DFT results

MnAs2O6 (No. 162) by N12 -> max. atomic spin moment ms 4.477 μ_B
LaNiSnSi (Cmcm) by DFT (r2SCAN) -> electronic density of states near the Fermi level (within about 0.2 eV) 0.390 states/eV per atom
wurtzite InSb by WC (remark: without LO-TO splitting) -> highest Γ-point phonon frequency 175 cm^-1 [experimental value: InSb (F-43m): highest zone-centre phonon = 179.5 cm⁻¹ (300 K, THz-TDS and far-FTIR reflectivity)]
LaFCl2 (No. 160), +0.5% [1-100] uniaxial strain by r²SCAN+D3(BJ) -> directionally averaged hole effective mass (harmonic mean) 1.137 mₑ, strain energy Es 0.121 meV per atom, uniaxial tensile stress (negative in compression) 0.418 GPa
CaBNO5 (No. 152) by SevenNet-l3i5 (machine-learned potential) -> bulk modulus 102 GPa
Ti2N2S (No. 164) by DFT (r2SCAN) -> bulk modulus 181 GPa
4Hc-TaSe2 by MACE-MPA-0 (machine-learned potential) (remark: doubtful: it includes the strain energy of another functional's geometry) -> formation energy from the elements -0.83 eV per atom
GaBN2 (No. 115), -1% [110] uniaxial strain by vdW-DF2 (remark: doubtful: the result may have an error that comes from the set-up or the analysis) -> CBM effective mass 0.49 mₑ
Li4Lu (No. 87) by PET-OMAD-S (machine-learned potential) -> formation energy from the elements 0.16 eV per atom
Mg8SSe7 (P3m1), -1.5% biaxial strain in the (0001) plane by hybrid DFT (HSE06) -> theoretical minimum vertical band gap 3.707 eV, directionally averaged hole effective mass (harmonic mean) 0.766 mₑ, strain energy Es 3.162 meV per atom, average in-plane stress (tensile positive) -1.338 GPa
NiIrFeV (No. 47), (001) biaxial strain, ε = -1% by HLE17 (remark: doubtful) -> electronic density of states near the Fermi level (within about 0.2 eV) 0.658 states/eV per atom, avg. Fermi velocity vF 3.986 10⁵ m/s, spin polarization near the Fermi level -51.86 %, max. atomic spin moment ms 2.816 μ_B
HfTa2AlC4 (P1), P1 order with 58% unlike pairs by rMS-RPBEl -> electronic density of states near the Fermi level (within about 0.4 eV) 0.179 states/eV per atom
Ti4O5 (No. 87), (100) biaxial strain, ε = -1% by DFT (r2SCAN) -> average volume per atom 10.0 Å³ per atom
In4Ir (No. 229), in the unit cell of CoIn4 by PBEsol+SOC -> theoretical VBM–CBM gap 0.00 eV
WTiK2N4 (No. 82) by PBEsol0+SOC (remark: without LO-TO splitting) -> highest Γ-point phonon frequency 1086 cm^-1
InNb3 (No. 223), (001) biaxial strain, ε = -2% by SCAN -> electronic density of states near the Fermi level (within about 0.2 eV) 1.327 states/eV per atom
HgO (No. 139) by DFT (LDA) -> formation energy from the elements -0.37 eV per atom [experimental value: HgO (Pnma): formation enthalpy = -90.8 kJ/mol (298 K)]
WOBr4 (No. 79), (001) biaxial strain, ε = -1.5% by GLLB-SC -> CBM effective mass 1.10 mₑ
InAlW2S8 (No. 12), 100% unlike-species pairs, C2/m ordering by SevenNet-0 (machine-learned potential) -> average volume per atom 21.0 Å³ per atom
CO2 (No. 62) by DFT (LDA) -> directionally averaged hole effective mass (harmonic mean) 3.622 mₑ
ZnPb3Te4 (No. 166) by GFN1-xTB (tight binding) -> average volume per atom 28.7 Å³ per atom
Al2Lu3Y3N (No. 42) by DFT (r2SCAN) -> average volume per atom 23.4 Å³ per atom
MgCu2-type Ni2Sc by PBEsol+DMFT -> long-time d-shell moment in the paramagnet (maximum over sites) 0.050 μ_B, largest equal-time local magnetic moment of any d shell 1.018 μ_B, quasiparticle mass enhancement 1.238
cubic SrHfO3 (Pm-3m), started as Pm-3m by DFT (LDA) -> theoretical VBM–CBM gap 3.69 eV [experimental value: band gap = 6.1 eV (cubic perovskite)]
TiV5Cr2 (I4/mmm) by SevenNet-l3i5 (machine-learned potential) -> Voigt–Reuss–Hill shear modulus 38.51 GPa, aggregate Young's modulus Y (VRH) 108.3 GPa, elastic modulus C11 275.8 GPa, elastic modulus C12 155.9 GPa, elastic modulus C13 151.2 GPa, elastic modulus C33 271.1 GPa
Sr3SiO (No. 74), (100) biaxial strain, ε = +1% by PET-OMat-S+D3(BJ) (machine-learned potential) -> strain energy Es 1.878 meV per atom, average in-plane stress (tensile positive) 1.142 GPa
PtAu7 (No. 139) by HISS -> theoretical VBM–CBM gap 0.00 eV
CdZnMg2O4 (No. 12) by WC (remark: doubtful) -> directionally averaged hole effective mass (harmonic mean) 1.015 mₑ
CaRu2BGe2 (P4/mmm) by BLYP -> electronic density of states near the Fermi level (within about 0.2 eV) 0.367 states/eV per atom
Sn4Cd2S3Te3 (P2/m) by B3PW91 (remark: doubtful) -> theoretical minimum vertical band gap 0.542 eV
GaAg7 (No. 47) by PET-OMAD-S (machine-learned potential) (remark: without LO-TO splitting) -> highest Γ-point phonon frequency 184 cm^-1
Au2PtTi3 (No. 123) by DFT-PBEsol -> electronic density of states near the Fermi level (within about 0.2 eV) 1.394 states/eV per atom, spin polarization near the Fermi level 9.34 %, max. atomic spin moment ms 0.556 μ_B